Calculated properties

| compound | symmetry | functional | remark | result | experiment |
|---|---|---|---|---|---|
| Mg4ZrTi5O16(10-1) surface | Cm, No. 8 | r2SCAN meta-GGA | - | surface energy 1.1 J m⁻² | - |
| Cs2CaF4 | I4/mmm, No. 139 | HSE06 hybrid DFT | - | calculated minimum direct band gap 8.47 eV; calculated E_gap with SO coupling 8.28 eV | - |
| delafossite copper scandium oxide | R-3m, No. 166 | HSE06 hybrid DFT | - | volume per atom 13 A^3/atom | volume 12.75 Å³/atom (diffraction) |
| InTeS2 | R-3m, No. 166 | r2SCAN+rVV10 | - | ρ_calc 5.06 g/cm^3; energy relative to competing phases 86 meV atom⁻¹; crystal binding energy relative to isolated atoms 3.22 eV per atom; density of states at the Fermi level 0.33 per eV per atom | - |
| Sc6ZnTe2 | P-62m, No. 189 | r2SCAN+rVV10 | - | crystal elongation from the Wulff construction 1.18; Wulff shape flatness 1; Wulff area fraction of the main facet family 42 %; weighted surface energy γ̄ (Wulff shape) 1.22 J m⁻²; 5 nm particle formation energy -0.510 eV per atom; equilibrium morphology sphericity 0.95 | - |
| manganese fluorosilicate | R-3, No. 148 | r2SCAN+U | - | K_0 27 GPa | - |
| Hg24Cd7MnSe32 | Cm, No. 8 | r2SCAN+rVV10 | - | ΔH_f -0.4 eV per atom | - |
| Hf3ZrO(100) surface | Cm, No. 8 | r2SCAN meta-GGA | on the Hf3Zr side of (100), N next to Hf, H to Hf and Zr | r2SCAN E_act for NH3_ads dissociation 0.39 eV; TS energy for NH3 bond scission calculated with the r2SCAN meta-GGA -0.724 eV; energy of dissociatively adsorbed NH3 with adjacent fragments, using the r²SCAN functional -3.11 eV | - |